| compound | space group | functional | B_0 [GPa] | observed |
|---|---|---|---|---|
| 2H-AgGaO₂ | P6₃/mmc | r2SCAN+rVV10 | 166 | AgGaO2 (delafossite, R-3m): bulk modulus 172 GPa (powder, high-pressure X-ray diffraction) |